{"formula": "LiNbO3-type ZnTiO3", "sg": "R3c", "case": "-4.5% uniaxial strain along [0001]", "xc": "HSE", "computed band gap [eV]": 4.6, "measured": "unstrained ZnTiO3 (R-3): band gap 3.06 eV"}
{"formula": "Cd2Zr", "sg": "Fddd", "case": "on the lattice of ZrSn2", "xc": "r²SCAN", "computed band gap [eV]": 0.0}
{"formula": "Co3Al", "sg": "Pm-3m", "xc": "r²SCAN", "computed band gap [eV]": 0.0}
{"formula": "Nb2Ta3", "sg": "R-3m", "xc": "GGA-PBEsol", "computed band gap [eV]": 0.0}
{"formula": "Au2RbCs3P2", "sg": "Pm", "case": "+3% biaxial strain in the (001) plane", "xc": "HSE", "computed band gap [eV]": 1.5}
{"formula": "Al4AsSbBi2", "sg": "P2/m", "case": "at 1.5 GPa", "xc": "HSE", "computed band gap [eV]": 0.0}
{"formula": "Sr2TlInBr6", "sg": "R3", "xc": "evGW0@r2SCAN", "computed band gap [eV]": 5.7}
{"formula": "AlIrOsZr", "sg": "F-43m", "xc": "GGA-PBEsol", "computed band gap [eV]": 0.4}
{"formula": "Au2MgBa", "sg": "R-3m", "xc": "r2SCAN+rVV10+SOC", "computed band gap [eV]": 0.0}
{"formula": "PtCoSi4", "sg": "P4/mmm", "xc": "HISS+SOC", "computed band gap [eV]": 0.0}
{"formula": "Y2GaInN4", "sg": "R3m", "case": "+3.6% uniaxial strain along [11-20]", "xc": "r²SCAN", "computed band gap [eV]": 1.0}
{"formula": "TaHfSi2C4", "sg": "P3m1", "xc": "MS-PBEl", "computed band gap [eV]": 0.0}
{"formula": "Sc2RbF7", "sg": "Cmmm", "xc": "DD-PBE0", "computed band gap [eV]": 11.5}
{"formula": "SnZnAsSb", "sg": "I212121", "xc": "GGA-PBEsol", "computed band gap [eV]": 0.0}
{"formula": "MoN (molybdenum mononitride)", "sg": "P63/mmc", "xc": "optB88-vdW", "computed band gap [eV]": 0.0, "measured": "MoN (phase not stated): band gap 0 eV (a metal, no gap)"}
{"formula": "Al3InAsSb3", "sg": "Cm", "case": "+2% biaxial strain in the (001) plane", "xc": "GGA-PBEsol", "computed band gap [eV]": 0.2}
{"formula": "Al3GaN4", "sg": "Cm", "xc": "HSE", "computed band gap [eV]": 4.9, "measured": "Al0.75Ga0.25N (alloy, wurtzite, P63mc): band gap 5.25 eV (film, 300 K, deep-UV photoluminescence)"}
{"formula": "RuTi2", "sg": "P4/mmm", "xc": "HISS", "computed band gap [eV]": 0.0}
{"formula": "AlIrTaLi", "sg": "F-43m", "xc": "r²SCAN", "computed band gap [eV]": 0.7}
{"formula": "Cs3Au2I", "sg": "Immm", "xc": "HSE", "computed band gap [eV]": 3.2}
{"formula": "In4NP3", "sg": "P3m1", "xc": "B1WC", "remark": "doubtful: the k-mesh, or the interpolation on it, may be too coarse", "computed band gap [eV]": 0.3}
{"formula": "SrLi2GeS2Se2", "sg": "C2", "xc": "r²SCAN", "computed band gap [eV]": 2.0}
{"formula": "Zn3Cd2O5", "sg": "R3m", "xc": "HSE", "computed band gap [eV]": 1.5, "measured": "Cd0.4Zn0.6O (alloy, wurtzite, P63mc): optical gap 2.95 eV (direct, electrodeposited polycrystalline film, optical transmission)"}
{"formula": "CoY2Ge3", "sg": "Cm", "xc": "HSE", "computed band gap [eV]": 0.0}